* orthorhombic MgLiN, neutral lithium-on-magnesium antisite, 24 atoms/cell: GGA-PBEsol (remark: doubtful: the moment doesn't fit the electron count, so bands are partly filled on this k-mesh) net μ_spin per cell 0.817 Bohr magnetons, maximum atom-resolved spin moment 0.105 Bohr magnetons
* AgAuO [Cmme]: HSE06@PBE calculated width of the largest electronic gap close to EF 1.597 eV, calculated HOMO-LUMO gap 1.597 eV
* Hf3O [R-3c]: DFT-LDA electronic density of states near the Fermi level (within about 0.4 eV) 0.486 states/eV per atom
* Al₇P₂As₅ [R3m], arsenic-site germanium (site 4 of 5), 1 in every 15 substituted: r2SCAN meta-GGA lattice parameter along the a axis 3.971 Å, lattice constant c 68.40 Å, average of the 4 shortest interatomic distances from the doping site 2.451 Å, atomic volume change ΔΩ/Ω0 0.258 %
* NiSi, (100) slab, ~8 Å thick: DFT-LDA workfunction 5.05 eV
* Cd2SSe [P1], P substituting for S (site 1 of 3), 1 in 6: HSE06+D3(BJ) (remark: doubtful) net μ_spin per cell 0.000 Bohr magnetons, maximum atom-resolved spin moment 0.000 Bohr magnetons
* GaN (101̄0), 5.5 Å slab: GGA-PBE electron affinity 3.74 eV; vs experimental value: electron affinity 4.06 eV ((10-10) face, scanning tunnelling spectroscopy in vacuum)
* NiPtGeSi (010) [P2₁/m], 7.1 Å slab: PET-OMat-S (machine-learned potential) E_surf 1.29 J m⁻²
* Sn₂CGe (112̄0) [R3m], 3.9 Å slab: revPBE calculated direct gap Eg,dir 0.646 eV
* Ga2AlInO6 [Cm], Zn substituting for Ga (4-fold site), 1 in 6: r2SCAN+D3(BJ) net μ_spin per cell 1 Bohr magnetons, maximum atom-resolved spin moment 0.241 Bohr magnetons
* TiSi (110) [Fm3̄m], 5.4 Å slab: GGA-PBE workfunction 4.46 eV
* NbYO₄ [P2₁], neutral niobium monovacancy, 24-site supercell, all Δμ = 0 relative to the elemental phases: revPBE (remark: doubtful: it includes the strain energy of another functional's geometry) E_form 13.52 eV
* α-cristobalite SiO₂ (001), 10.7 Å slab: HSE06 hybrid DFT calculated band gap Eg 5.29 eV; vs experimental value: bulk SiO2 (phase not stated): band gap 9.0 eV (indirect)
* wurtzite ZnO [P63mc], (10-10) surface, 14.2 Å film: GLLB-SC calculated direct gap Eg,dir 2.313 eV; vs experimental value: bulk ZnO (P63mc): band gap 3.37 eV (powder, 10 K, photoluminescence)
* AgGaBr4 [C2/m], sheet, 1 layer: PBE+D3 electron affinity 4.60 eV
* ordered ZnS₀.₅Se₀.₅ [P3m1], neutral zinc monovacancy (next to 1 S and 3 Se), 36 atoms/cell: PBE+D3(BJ) calculated width of the largest electronic gap close to EF 1.918 eV, calculated HOMO-LUMO gap 0.000 eV